{"compound": "ZnGa2", "space_group": "Fm-3m", "method": "DFT (r2SCAN)", "computed electronic band gap [eV]": 0.00}
{"compound": "MnFePtNi", "space_group": "P4mm, No. 99", "method": "DFT (PBE)", "density of electronic states g(E) within roughly 0.2 eV on either side of the Fermi level [states/eV per atom]": 0.710, "average v_F [10⁵ m/s]": 3.830, "spin polarization near E_F [%]": -38.19, "highest spin moment of any atom [Bohr magnetons]": 3.351}
{"compound": "AlB2-type NbB2", "space_group": "P6/mmm, No. 191", "method": "PET-MAD-S 1.6 (machine-learned potential)", "bulk modulus B [GPa]": 198}
{"compound": "Si", "space_group": "C2/m, No. 12", "system": "+1.2% uniaxial strain along [100]", "method": "PBE0@PBE", "computed electronic band gap [eV]": 1.43, "expt.": "unstrained Si (diamond, Fd-3m): band gap 1.14 eV"}
{"compound": "Cd3Zn2O5", "space_group": "I4/mmm, No. 139", "method": "DFT (PBEsol)", "cell volume per atom [Å3/atom]": 11.8}
{"compound": "Y2Sc5GaN8", "space_group": "P4/mmm, No. 123", "system": "-1% biaxial strain in the (001) plane", "method": "DFT (PBEsol)", "cell volume per atom [Å3/atom]": 11.7}
{"compound": "H4NF", "space_group": "P63mc, No. 186", "system": "-0.5% biaxial strain in the (0001) plane", "method": "DFT (r2SCAN)", "cell volume per atom [Å3/atom]": 10.1, "expt.": "unstrained H4NF (P63mc): volume 10.17 Å³/atom (diffraction)"}
{"compound": "Ge3SiO8", "space_group": "R-3", "system": "-2.4% biaxial strain in the (0001) plane", "method": "DFT (PBEsol)", "cell parameter a [Å]": 6.367, "unit-cell parameter c [Å]": 8.285, "density [g/cc]": 6.405, "mean nearest-neighbour (NN) spacing [Å]": 1.814, "d_min(Ge–first shell) [Å]": 1.844, "d_max from Ge to its first coordination shell [Å]": 1.957}
{"compound": "InAl3P2As2", "space_group": "Pmm2", "method": "PBEsol+D3", "m_h* (harmonic average over directions) [m₀]": 0.247}
{"compound": "Hg3ZnTe4", "space_group": "P-4m2", "system": "+1.2% biaxial strain in the (001) plane", "method": "Stillinger-Weber (force field)", "remark": "without LO-TO splitting", "highest-frequency Γ mode without LO–TO splitting [cm^-1]": 254}
{"compound": "BaScGeH", "space_group": "P3m1, No. 156", "system": "on the lattice of BaAlGeH", "method": "DFT (PBEsol)", "lowest zone-center optical phonon frequency (negative if imaginary) [cm^-1]": 114.7}
{"compound": "VSiC2", "space_group": "P63mc, No. 186", "system": "on the lattice of TaSiC2", "method": "DFT (PBE)", "density of electronic states g(E) within roughly 0.2 eV on either side of the Fermi level [states/eV per atom]": 0.594}
{"compound": "RbCdF3", "space_group": "Pm-3m, No. 221", "system": "-2.25% biaxial strain in the (110) plane, other dimensions held", "method": "WC", "computed E_g^dir [eV]": 4.854}
{"compound": "Mg10GeBi", "space_group": "C2", "method": "DFT (PBE)", "cell parameter a [Å]": 10.99, "lattice parameter b [Å]": 5.488, "unit-cell parameter c [Å]": 9.567, "density [g/cc]": 3.171, "mean nearest-neighbour (NN) spacing [Å]": 3.088, "cell angle beta (conventional cell) [degrees]": 107.9}
{"compound": "Ti6GaBSb", "space_group": "P-6, No. 174", "method": "DFT (LDA)", "density of electronic states g(E) within roughly 0.2 eV on either side of the Fermi level [states/eV per atom]": 0.695}
{"compound": "MoVS4", "system": "sheet, +1.6% uniaxial strain in its plane, at right angles to a shortest lattice vector", "method": "DFT (PBEsol)", "in-plane strain perpendicular to the loading direction [%]": -0.372}
{"compound": "VSn2S2Se4", "space_group": "C2/m", "method": "DFT (r2SCAN)", "net magnetization [μB per atom]": 0.14}
{"compound": "MgSnP2", "space_group": "P3m1", "method": "DFT (PBE)", "remark": "doubtful", "Voigt–Reuss–Hill shear modulus [GPa]": 21.68, "VRH-averaged elastic modulus E [GPa]": 57.10, "C11 [GPa]": 88.10, "C12 [GPa]": 46.44, "C13 [GPa]": 27.17, "C33 [GPa]": 91.29}
{"compound": "LaMn2SbBi", "space_group": "P3m1", "method": "optB88-vdW", "net magnetization [μB per atom]": 0.03}
{"compound": "Pb4S3Se", "space_group": "Cmmm, No. 65", "system": "+3% biaxial strain in the (001) plane", "method": "PET-OMat-S (machine-learned potential)", "lowest zone-center optical phonon frequency (negative if imaginary) [cm^-1]": -67.65}
{"compound": "HfSi5N8", "space_group": "I-4, No. 82", "method": "GFN1-xTB (tight binding)", "remark": "without LO-TO splitting", "highest-frequency Γ mode without LO–TO splitting [cm^-1]": 855}
{"compound": "antifluorite Li2S", "space_group": "Fm-3m", "system": "-1% biaxial strain in the (001) plane", "method": "DFT (PBEsol)", "E(ε) − E(0) [meV atom⁻¹]": 0.916, "mean in-plane normal stress in the tension-positive convention [GPa]": -0.989}
{"compound": "Cd3ZnS4", "space_group": "P-43m", "system": "at 4.5 GPa", "method": "DFT (LDA)", "cell parameter a [Å]": 5.551, "density [g/cc]": 5.154, "mean nearest-neighbour (NN) spacing [Å]": 2.338, "d_min(S–first shell) [Å]": 2.271, "d_max from S to its first coordination shell [Å]": 2.451, "(V − V_0)/V_0 [%]": -5.337}
{"compound": "rutile VO2", "method": "DFT (PBE)", "density of electronic states g(E) within roughly 0.2 eV on either side of the Fermi level [states/eV per atom]": 0.463, "spin polarization near E_F [%]": 97.44, "highest spin moment of any atom [Bohr magnetons]": 1.178}
{"compound": "ScNiP", "space_group": "F-43m", "method": "DFT (PBEsol)", "cell volume per atom [Å3/atom]": 14.8}
{"compound": "Li3Ag3Sn2", "space_group": "Pmm2, No. 25", "method": "DFT (PBE)", "d_max from Li to its first coordination shell [Å]": 3.081}
{"compound": "Ba2Fe4P3Br3", "space_group": "Amm2", "system": "-3% uniaxial strain along [100]", "method": "DFT (PBEsol)", "remark": "doubtful", "E(ε) − E(0) [meV atom⁻¹]": 3.347}
{"compound": "Pd4GeSn", "space_group": "P-6m2, No. 187", "method": "SevenNet-l3i5 (machine-learned potential)", "ΔH_f [eV atom⁻¹]": -0.47}
{"compound": "Pb2TiSnO6", "space_group": "Pmm2", "system": "-1% biaxial strain in the (100) plane", "method": "DFT (PBE)", "computed E_g^dir [eV]": 2.099}
{"compound": "ZrNbF6", "space_group": "Fm-3m, No. 225", "system": "on the lattice of ZrVF6", "method": "DFT (r2SCAN)", "density of electronic states g(E) within roughly 0.2 eV on either side of the Fermi level [states/eV per atom]": 0.973}
{"compound": "GeSiO4", "space_group": "P321, No. 150", "method": "DFT (r2SCAN)", "computed electronic band gap [eV]": 4.57}
{"compound": "WCrP2Cl2", "space_group": "P-6m2, No. 187", "method": "rev-vdW-DF2", "ΔH_f [eV atom⁻¹]": -0.04}